How well do first-principles methods describe ThFe2Si2 (I4/mmm)?

Lattice constant c
- experiment: 9.82 Å (diffraction)
- calculated, r2SCAN: 9.565 Å
- calculated, PBEsol: 9.514 Å

Lattice constant a
- experiment: 4.038 Å (diffraction)
- calculated, PBEsol: 4.001 Å
- calculated, r2SCAN: 4.033 Å